DFT results

Within HISS, Ag1 Mn1 O2 in #12 ((100)-plane biaxial strain: +1%) (remark: not the ground state) is found to have a V/N of 12.7 Å³ per atom. Mg2Cu3As in R-3m was studied in DFT-HSE06, where its E_f equals -0.18 eV atom⁻¹. Within BEEF-vdW, Cs1 Fr3 H4 Pt2 in #38 is found to have a V/N of 29.6 Å³ per atom. Br3 Cl1 S4 Ti2 in #1 was studied in rVV10, where its directionally averaged hole effective mass (harmonic mean) equals 1.555 m_0, its VRH shear modulus G equals 14.85 GPa, its isotropic Young's modulus in the Voigt–Reuss–Hill (VRH) scheme equals 37.57 GPa and its isotropic Poisson ratio (VRH) equals 0.265. Mg2 Nb2 Se7 in #12 was studied in SevenNet-0 (machine-learned potential), where its lowest Γ-point phonon frequency excluding acoustic modes (imaginary reported as negative) equals 26.23 cm⁻¹. Al1 Au2 Zn1 in #8 was studied in DFT-PBEsol, where its V/N equals 15.8 Å³ per atom. Ta₂AlC MAX phase was studied in DFT-HSE06, where its V/N equals 14.2 Å³ per atom. Within mBEEF, TaNbC in Cm is found to have an E_f of -0.55 eV atom⁻¹. Cu2 Ir1 in #63 was studied in DFT-r2SCAN, where its intrinsic resistivity at 300 K equals 16.8 micro-ohm cm. Within PET-OMat-S (machine-learned potential), Ga1 Li2 Lu1 S4 in #82 is found to have a V/N of 22.6 Å³ per atom. Pb4 S5 Zn1 in #166 was studied in DFT-HSE06, where its E_f equals -0.54 eV atom⁻¹. Within SG4, Be1 Mg1 Se2 in #122 is found to have an average electronic part of the relative permittivity of 5.629, a static refractive index n(0) averaged over directions of 2.373 and a signed birefringence (nε − nω) of -0.010. Within DFT-r2SCAN, MgGeP₂ (magnesium germanium diphosphide) in #122 (shear strain of +0.75% between the [100] and [001] directions) is found to have an energy difference ΔE with respect to the unstrained lattice of 0.196 meV atom⁻¹ and a shear stress of 0.380 GPa. Within r2SCAN+rVV10, Co1 In1 Mn2 in #216 ((111)-plane biaxial strain: -1%) (remark: not the ground state) is found to have a calculated bandgap of 0.00 eV. Ta6PdSb in Pm-3 was studied in rSCAN, where its average DOS within approximately ±0.2 eV of the Fermi level equals 1.380 states/eV per atom. H1 La1 O1 in #216 was studied in SG4, where its static k value equals 17.7. orthorhombic OsB2 in Pmmn was studied in DFT-r2SCAN, where its calculated bandgap equals 0.00 eV. In experiments on it, the band gap is 0 eV (orthorhombic, metallic, no gap). Ag1 In1 Sn1 in #46 was studied in PET-OMat-S (machine-learned potential), where its VRH shear modulus G equals 18.06 GPa, its isotropic Young's modulus in the Voigt–Reuss–Hill (VRH) scheme equals 48.34 GPa, its highest Γ-point phonon frequency of the simulation cell equals 147.5 cm⁻¹, its ΔE_mix vs. I4/mcm AgIn₂ and I4/mcm AgSn₂ equals -13.73 meV atom⁻¹, its isotropic Poisson ratio (VRH) equals 0.339 and its longitudinal sound speed in the polycrystalline material equals 3.051 km s⁻¹. zinc-blende magnesium selenide ((001)-plane biaxial strain: -0.8%) was studied in SOGGA11 (remark: doubtful: the cells may be in different spin or electronic states, so their differences needn't come from the stated change), where its V/N equals 27.3 Å³ per atom. Within HSE06+D3, CaMgVI6 in P312 is found to have a ρ of 4.373 g cm⁻³, a ⟨dNN⟩ of 2.910 Å, an a of 7.355 Å, a lattice parameter c of 7.107 Å, an average distance d_avg from Mg to the 6 nearest atoms of 2.929 Å and an average distance d_avg from Ca to the 6 nearest atoms of 3.104 Å. Within DFT-r2SCAN, Ac2SeSBr2 in P-4m2 (+1% biaxial strain in the (001) plane) is found to have a static k value of 13.5. FeNbO₄ (ferric niobate) in #65 was studied in DFT-r2SCAN (remark: not the ground state), where its max. atomic spin moment ms equals 4.067 Bohr magnetons. Within DFT-PBEsol, Al1 As1 Cd1 Te1 in #160 is found to have a Debye characteristic temperature from elastic data of 235.2 K. CuGaS₂ (copper thiogallate) in #166 was studied in DFT-PBEsol, where its E_f equals -0.40 eV atom⁻¹.